Calculated properties

CdMg<sub>3</sub>O<sub>8</sub>Zn<sub>4</sub> (#6) by r²SCANh => calculated direct gap E<sub>g</sub>,dir 2.220 eV
MgO<sub>5</sub>Sn<sub>2</sub> (#63) by PBE0@PBE => calculated direct gap E<sub>g</sub>,dir 4.127 eV
Cl<sub>2</sub>LiNa (#123), -3% (001) biaxial strain by B3LYP => calculated direct gap E<sub>g</sub>,dir 7.343 eV
AlGaN<sub>2</sub> (#160), uniaxially strained by +1.5% along [11-20] by WC => calculated direct gap E<sub>g</sub>,dir 2.550 eV
hexagonal diamond Si (P63/mmc) by GW (G0W0@PBEsol) => calculated direct gap E<sub>g</sub>,dir 1.618 eV [measured: Si (Fd-3m): smallest direct gap 3.4 eV (300 K)]
C<sub>2</sub>HfSi (#160), +1.5% (0001) biaxial strain by HSE06@PBE => calculated direct gap E<sub>g</sub>,dir 2.205 eV
Ga3P2As (P3m1) by HSE06 => calculated direct gap E<sub>g</sub>,dir 2.004 eV
AsBrZn<sub>2</sub> (#160), +2.25% shear deformation between [0001] and [1-100] by HSE06 => calculated direct gap E<sub>g</sub>,dir 0.289 eV
SSb<sub>2</sub>Te<sub>2</sub> (#160), pressurized to 1.5 GPa by PBE+D3(BJ) => calculated direct gap E<sub>g</sub>,dir 0.316 eV
HfS<sub>2</sub>Se<sub>2</sub>Sn (#156), pressurized to 2 GPa by PBE0@PBE => calculated direct gap E<sub>g</sub>,dir 2.792 eV
α-cristobalite-like CO<sub>2</sub>, -1.2% (001) biaxial strain by GW (G0W0@PBE) => calculated direct gap E<sub>g</sub>,dir 9.843 eV
Al<sub>2</sub>As<sub>4</sub>Ga<sub>4</sub>PSb (#5), -1% (001) biaxial strain by PBEsol => calculated direct gap E<sub>g</sub>,dir 0.566 eV
thortveitite-type Ge<sub>2</sub>In<sub>2</sub>O<sub>7</sub>, pressurized to 5 GPa by PBEsol => calculated direct gap E<sub>g</sub>,dir 2.249 eV [measured: Ge2In2O7 (C2/m) at ambient pressure: band gap 4.43 eV]
CaFeH<sub>6</sub>Mg (#216), +0.75% (110) biaxial strain by GW (G0W0@PBE) => calculated direct gap E<sub>g</sub>,dir 2.625 eV
alpha-quartz O<sub>2</sub>Si by PBE+D3(BJ) => calculated direct gap E<sub>g</sub>,dir 6.188 eV [measured: O2Si (P42/mnm): optical gap 8.75 eV (single crystal, 290 K, optical absorption threshold)]
HfZr3O8 (Pmm2), +1.5% biaxial strain in the (010) plane by PBE0@PBE => calculated direct gap E<sub>g</sub>,dir 6.912 eV
alpha-LiAlO2 (R-3m), -1.2% biaxial strain in the (0001) plane by HSE06 => calculated direct gap E<sub>g</sub>,dir 8.674 eV
Ge<sub>2</sub>PbS<sub>5</sub>Si (#8) by PBE0@PBE => calculated direct gap E<sub>g</sub>,dir 2.430 eV
PtS<sub>2</sub>Se<sub>2</sub>Zr, isolated sheet, fixed ZrSnS<sub>2</sub>Se<sub>2</sub> cell by HSE06 => calculated direct gap E<sub>g</sub>,dir 1.558 eV
GeSeSnTe (#160) by PBE0@PBE => calculated direct gap E<sub>g</sub>,dir 1.092 eV
cubic Sc2O3 (Ia-3) by PBE0 => calculated direct gap E<sub>g</sub>,dir 6.409 eV [measured: band gap 5.7 eV]
CeO<sub>3</sub>Sr (#156), -3% (0001) biaxial strain by HSE06 => calculated direct gap E<sub>g</sub>,dir 3.670 eV
MgPb2TeO6 (Fm-3m), +1.5% biaxial strain in the (001) plane by B3LYP (remark: doubtful: the step to a band edge, which was taken from another method's bands, may not hold here) => calculated direct gap E<sub>g</sub>,dir 4.460 eV
AlIn<sub>2</sub>O<sub>6</sub>Sc (#146) by B3LYP => calculated direct gap E<sub>g</sub>,dir 4.562 eV